## Y5Sc3Sb6As2 (R-3m)
HSE06 hybrid DFT results
theoretical band gap: 0.00 eV

## K1 La1 O6 Ru2 (P4/mmm)
SevenNet-l3i5 (machine-learned potential) results
volume: 12.7 Å³ per atom

## Ni (Fm-3m)
SevenNet-0 (machine-learned potential) results
volume: 10.8 Å³ per atom
experiment: volume 10.94 Å³/atom (293 K, diffraction)

## Al1 La1 O6 P2 (R-3m), at 5 GPa
DFT (PBEsol) results
remark: doubtful
electron effective mass: 3.78 electron masses

## Al5 P1 Sb4 (I-4)
PET-MAD-S 1.6 (machine-learned potential) results
formation energy: -0.33 eV per atom

## Mo1 N4 Ti1 V2 (P-6m2)
r2SCAN+rVV10 results
density of states within about 0.2 eV of the Fermi level: 0.556 states/eV per atom

## carbon dioxide (P42/mnm), at 6 GPa
r2SCAN+D3(BJ) results
remark: without LO-TO splitting
highest zone-center phonon: 2385 cm⁻¹
experiment: CO2 (alpha-CO2 (cubic), Pa-3): highest zone-centre phonon 2344 cm⁻¹ (film, 65 K, infrared transmission spectroscopy)

## Bi3 Cd4 O14 Sb1 (C2/m)
SevenNet-l3i5 (machine-learned potential) results
shear modulus (Hill average): 52.49 GPa
Young's modulus (Hill average): 137.1 GPa
Poisson's ratio (Hill average): 0.305
longitudinal speed of sound in a polycrystal: 4.969 km/s
transverse speed of sound in a polycrystal: 2.630 km/s
elastic Debye temperature: 361.9 K

## Pb6H18F2N2Pd (C2/m)
rVV10 results
electron effective mass: 0.48 electron masses

## Cu1 La1 N3 (R-3m)
MACE-MPA-0 (machine-learned potential) results
volume: 12.5 Å³ per atom

## Cu7 Rh1 (P-6m2), at 7.5 GPa
DFT-LDA results
theoretical band gap: 0.00 eV

## InGa5BSb7 (R3m)
PET-OMAD-S (machine-learned potential) results
formation energy: 0.04 eV per atom

## anatase-type zirconia
SCAN+rVV10 results
remark: doubtful: it includes the strain energy of another functional's geometry
formation energy: -3.82 eV per atom
experiment: ZrO2 (monoclinic, P21/c): formation enthalpy -261.5 kcal/mol, or -3.78 eV/atom (298 K)

## Cu5 Mg1 S5 Se1 (P3m1), -1.5% biaxial strain in the (0001) plane
r2SCAN meta-GGA results
strain normal to the (0001) plane: 1.631 %

## Ge1 Pb2 Te4 (P21/m)
DFT (PBEsol) results
lowest optical phonon at the zone centre (negative if imaginary): -50.77 cm⁻¹

## carbon (C2/m), +1% uniaxial strain along [100], other dimensions held
SCC-DFTB (tight binding) results
theoretical smallest direct gap: 7.263 eV
experiment: C (Fd-3m): smallest direct gap 7.06 eV (extrapolated to 0 K, by spectroscopic ellipsometry, on type IIa diamond, or 7.14 eV by another analysis of the spectra)

## Ag2 Ga2 Sc1 Sr1 (P-3m1)
SevenNet-l3i5 (machine-learned potential) results
bulk modulus: 53 GPa

## Ag4 Cu1 Ir3 (P2/m), on the lattice of Co3Ag4Cu
DFT (PBEsol) results
reflectance at 589 nm: 70.72 %
refractive index at 589 nm: 2.283
extinction coefficient at 589 nm: 4.517
refractive index at 193 nm: 1.241
extinction coefficient at 193 nm: 1.638

## Al1 Sc5 Sn1 Zr1 (Amm2)
r2SCAN meta-GGA results
volume: 22.1 Å³ per atom

## S1 Se7 Sn3 Ti1 (Cm)
HSE06 hybrid DFT results
theoretical band gap: 0.47 eV

## As3 Mg2 Ni10 P1 (C2), -1.5% biaxial strain in the (010) plane
HSE06 hybrid DFT results
volume: 12.8 Å³ per atom

## Cu1 Ir1 Mo4 Ta1 W1 (Pmm2)
MS1 results
remark: doubtful: the average over energy may be far from the value at the Fermi level itself, and can even change the other way
density of states within about 0.2 eV of the Fermi level: 1.114 states/eV per atom

## vanadium monoxide (P-62m)
r2SCAN meta-GGA results
remark: doubtful: the run may have ended in a false, metastable or unconverged electronic or spin state
magnetic moment: 0.51 μB per atom

## Au1 La1 Pb1 (P63mc), +1.5% shear strain between [1-100] and [0001]
r2SCAN meta-GGA results
lowest optical phonon at the zone centre (negative if imaginary): 52.22 cm⁻¹